DFT results

## monoclinic Ga2Al2GeO8 (C2/m, #12), +0.5% uniaxial strain along [010]
PET-MAD-S 1.6 (machine-learned potential) results
strain energy: 0.183 meV atom⁻¹
uniaxial stress (+ tensile, − compressive): 1.329 GPa

## hexagonal Pt2Ge (P63/mmc, #194)
MACE-MPA-0 (machine-learned potential) results
remark: doubtful: it relaxed to a cell whose proportions differ from the given one's by over 8%
E_f: -0.27 eV per atom

## monoclinic CuSe2O5 (C2/c, #15)
SevenNet-0+D3(BJ) (machine-learned potential) results
remark: not the ground state
volume per atom: 13.5 Å³/atom
measured: volume = 13.97 Å³/atom (292 K, diffraction)

## cubic Sn3N4 (I-43d, #220)
PBE results
mass per unit volume: 6.393 g cm⁻³
mean nearest-neighbor separation: 2.076 Å
lattice parameter a: 7.538 Å
average of the 4 shortest interatomic distances from the Sn site: 2.076 Å
measured: Sn3N4 (γ, spinel, Fd-3m): density = 7.42 g/cm³

## hexagonal SiSn (P63mc, #186)
PBE results
bulk modulus: 56 GPa

## β-quartz GeO2 (P6222, #180)
CHGNet 0.3.0 (machine-learned potential) results
lowest optical-branch frequency at the BZ center (negative for an imaginary mode): -76.20 cm^-1

## CaCu5-type LaCu5
PBE results
remark: doubtful: it includes the strain energy of another functional's geometry
E_f: -0.13 eV per atom
measured: formation enthalpy = -75.7 kJ/mol (298 K)

## orthorhombic YNbO4 (Cmmm, #65)
MACE-MPA-0 (machine-learned potential) results
G_Hill: 68.53 GPa
modulus of elasticity (Hill average): 180.0 GPa
polycrystalline Poisson's ratio ν (Hill average): 0.313
polycrystalline P-wave velocity: 7.143 km/s
S-wave velocity of the polycrystalline material: 3.724 km/s
Debye temperature from elastic constants: 517.6 K